S₈SiTi₃ (space group C2/m) / SevenNet-0 (machine-learned potential) / atomic volume 18.9 Å³ per atom
VW (space group Cmmm), (001) in-plane biaxial strain of -1.5% / PBE / atomic volume 14.6 Å³ per atom
As₈Fe₅La₄ (space group Amm2) / PBE / atomic volume 19.5 Å³ per atom
theta-Al₂Cu / MACE-MPA-0 (machine-learned potential) / atomic volume 14.9 Å³ per atom; vs measured: volume = 14.96 Å³/atom (diffraction)